CaAg (Cmcm) (-0.5% biaxial strain in the (001) plane) was studied in r2SCAN, where its average volume per atom equals 27 A^3/atom. In experiments on unstrained CaAg (Cmcm), the volume is 27.22 Å³/atom (diffraction).
Within SevenNet-0 (machine-learned potential), Sr₂RuSnO₆ (I4/m) (at 2.5 GPa) is found to have an average volume per atom of 13 A^3/atom.
ZrTi₂MoN₄ (R3m) was studied in PBE, where its average volume per atom equals 10 A^3/atom.
InAlO₃ (Pm3̄m) (at 4 GPa) was studied in SevenNet-0 (machine-learned potential), where its average volume per atom equals 10 A^3/atom.
Within r2SCAN, FeAlO₃ (R32) (at 2 GPa) is found to have an average volume per atom of 9 A^3/atom. In the lab, FeAlO3 (Pna21) at ambient pressure shows a volume of 9.82 Å³/atom (30 K, diffraction).
HfTiSi₄ (Amm2) was studied in PBE, where its average volume per atom equals 15 A^3/atom.
Within PBE, TaRuSe₄ (P2₁/c) is found to have an average volume per atom of 20 A^3/atom.
Within PBE, MgSiO₃ (Ibam) is found to have an average volume per atom of 14 A^3/atom. Experiment gives MgSiO3 (Pbca) a volume of 10.41 Å³/atom (diffraction).
ScBAs₂ (P3m1) was studied in PBEsol, where its average volume per atom equals 18 A^3/atom.
Within PBEsol, Ba₃RhSbO₇ (I4mm) is found to have an average volume per atom of 15 A^3/atom.
La₂Au₄GaSb (R3̄m) (-1.2% biaxial strain in the (10-10) plane) was studied in PBEsol, where its average volume per atom equals 22 A^3/atom.
Within PET-MAD-S 1.6 (machine-learned potential), Cu₃NbSe₃S (R3m) is found to have an average volume per atom of 22 A^3/atom.
CrVO₃ (R3c) was studied in r2SCAN, where its average volume per atom equals 10 A^3/atom.
SnGe5Si10 (P1) (-3.6% uniaxial strain along [010]) was studied in PET-OMat-S (machine-learned potential), where its average volume per atom equals 22 A^3/atom.
Rh2S3 (R-3c) (at 6 GPa) was studied in PBE, where its average volume per atom equals 16 A^3/atom. When Rh2S3 (Pbcn) at ambient pressure is measured, the volume is 15.54 Å³/atom (diffraction).
wurtzite AlN (-2% uniaxial strain along [0001]) was studied in MEAM (force field), where its average volume per atom equals 10 A^3/atom. As measured, unstrained AlN (P63mc) has a volume of 10.43 Å³/atom (diffraction).
RuCo2NiSi8 (C2/m) was studied in PBEsol, where its average volume per atom equals 13 A^3/atom.
Within r2SCAN, Na2MgZnAs2 (P-4m2) is found to have an average volume per atom of 21 A^3/atom.
Si₂CN₄ (Aea2) (+1.2% biaxial strain in the (001) plane) was studied in PBE+D3(BJ), where its average volume per atom equals 13 A^3/atom.
ScAlO3 (R32) (R32 order with 88% unlike pairs) was studied in PBEsol, where its average volume per atom equals 10 A^3/atom. As measured, ScAlO3 (Pnma) has a volume of 9.30 Å³/atom (293 K, diffraction).
LaCu₂ (P6/mmm) was studied in MACE-MPA-0 (machine-learned potential), where its average volume per atom equals 21 A^3/atom. Measurements on LaCu2 (P6/mmm) find a volume of 20.81 Å³/atom (diffraction).
thortveitite-type In₂Ge₂O₇ (C2/m) (+2.4% uniaxial strain along [001]) was studied in MACE-MPA-0+D3(BJ) (machine-learned potential), where its average volume per atom equals 13 A^3/atom. Experimentally, unstrained In2Ge2O7 (C2/m) has a volume of 12.54 Å³/atom (diffraction).
Heusler LiAg2Sn (Fm-3m) was studied in r2SCAN, where its average volume per atom equals 18 A^3/atom. In the lab, it shows a volume of 17.90 Å³/atom (293 K, diffraction).
Within PBEsol, SiSnO4 (Cmmm) is found to have an average volume per atom of 10 A^3/atom.
Within PBE, HfZrTi₂O₈ (P2) is found to have an average volume per atom of 13 A^3/atom.
TiWCo4 (F-43m) was studied in r2SCAN (remark: doubtful), where its average volume per atom equals 12 A^3/atom.
Within RPBE, CoFe (P2₁/m) is found to have an average volume per atom of 12 A^3/atom. Measurements on CoFe (Pm-3m) find a volume of 11.66 Å³/atom (diffraction).
Within PBEsol, Ga₄PAs₃ (R3m) is found to have an average volume per atom of 22 A^3/atom.
CuZr (Cm) (-0.75% biaxial strain in the (001) plane) was studied in PBE, where its average volume per atom equals 18 A^3/atom.
CdMg2Bi2 (P-3m1) was studied in LDA, where its average volume per atom equals 28 A^3/atom.
Within rev-vdW-DF2, HfSi3C3Sn (R3m) is found to have an average volume per atom of 14 A^3/atom.
SrNi₂As₂ (I4/mmm) was studied in PBEsol, where its average volume per atom equals 17 A^3/atom.